formula	space group	case	theory	remark	result	observed
HfNb2Se6	C2/m, monoclinic	two-dimensional crystal, 1-layer	PBEsol+DMFT	-	computed band gap 0.0 eV	-
In4NP2As	Pm, monoclinic	-	r²SCAN	-	lattice constant a 7.012 Å; lattice constant b 4.047 Å; lattice constant c 7.039 Å	-
ZrPtSe2Te2	P-3m1, trigonal	vanadium atom occupying a Pt lattice site, 1 of 4 replaced	r2SCAN+rVV10	-	lattice constant a 3.832 Å; lattice constant c 12.46 Å; mean distance from the doped site to its 6 nearest neighbours 2.723 Å; change in volume per atom -0.018 %	-
Rh3GeBi2 (100) surface	Cmc21, orthorhombic	11.6 Å thick	r2SCAN+D3(BJ)	-	density of states within about 0.2 eV of the Fermi level 0.636 states/eV per atom	-
CdS	P42/mnm	(101) surface, 10.7 Å film	HISS	-	computed band gap 3.0 eV	bulk CdS (phase not stated): band gap = 2.43 eV (298 K, direct, bulk value)
NaHf2VF11	C2/m, monoclinic	-	PBEsol+DMFT	-	largest lasting moment of a d shell in the paramagnet 2.968 μB; largest instantaneous moment of a d shell 2.997 μB	-
monoclinic zinc tungstate	-	Sc_Zn, 1 of 4 replaced	r2SCANh	-	computed widest gap near the Fermi level 3.471 eV; computed gap between filled and empty levels 0.746 eV; net spin moment of the cell 1 μB; largest spin moment on one atom 0.393 μB	-
Fe2TlSe2	I4/mmm, tetragonal	-	HSE	-	computed band gap 0.0 eV	-
Ta3Nb2C2N3	P3m1, trigonal	Zr_Ta (site 1 of 3), 1 of 12 replaced	SOGGA11	-	substitution energy 0.3 eV	-
Nb3Cu2	I4/mmm	(110) surface, 9.2 Å film	MVS	-	density of states within about 0.2 eV of the Fermi level 0.727 states/eV per atom	-
IrB2	Pmmn	-	MS-PBEl	-	density of states within about 0.2 eV of the Fermi level 0.264 states/eV per atom	-
SrHf2N3	Immm, orthorhombic	V_Sr^{0}, 30-atom cell, chemical potentials of the pure elements	HSE	doubtful: it includes the strain energy of another functional's geometry	defect formation energy 1.1 eV	-
Hg3AsS4Cl	P63mc, hexagonal	-	optB88-vdW	-	computed widest gap near the Fermi level 1.574 eV; computed gap between filled and empty levels 1.574 eV	band gap = 2.41 eV (optical absorption)
Cd5S2Te3 (100) surface	Imm2, orthorhombic	4.4 Å thick	r²SCAN	-	electron affinity 3.4 eV	-
Lu2ScAlO6	R3, rhombohedral	-	HSE	-	computed widest gap near the Fermi level 5.842 eV; computed gap between filled and empty levels 5.842 eV	-
Pb3SnTe4	Cmmm, orthorhombic	V_Te^{0} (next to 5 Pb and 1 Sn), 32-atom cell, chemical potentials of the pure elements	HSE	doubtful: it includes the strain energy of another functional's geometry	defect formation energy 2.3 eV	-
Sc2InS	R-3m	Se substituting for S, 1 in 7	HSEsol	-	density of states within about 0.4 eV of the Fermi level 0.383 states/eV per atom	-
Ca2CdAsSb	Cmc21	Bi substituting for Cd, 1 in 6	r2SCAN+D3(BJ)	-	substitution energy 2.1 eV	-
TiCu9In2	R-3m, rhombohedral	-	HISS	-	density of states within about 0.4 eV of the Fermi level 0.331 states/eV per atom	-
NiCuAl4	P-3m1	(10-10) surface, 9.8 Å film	r²SCAN	-	mean distance to the nearest neighbour 2.432 Å; distance between the film's outermost nuclei 8.998 Å; shortest distance between two atoms 2.347 Å	-
NbRu3Ni2Al4	Amm2	-	r²SCAN	-	volume 13 Å³ per atom	-
VBr2I	Cmcm	Se substituting for Br, 1 in 16	r2SCAN+D3(BJ)-ATM	-	net spin moment of the cell 15 μB; largest spin moment on one atom 1.946 μB	-
Ta2Fe3Sn	P63/mmc, hexagonal	V_Sn^{0}, 36-atom cell, chemical potentials of the pure elements	r²SCAN	-	defect formation energy 2.5 eV	-
PdAu3Cu2Sn8	Pm, monoclinic	-	GGA-PBEsol	-	volume 22 Å³ per atom	-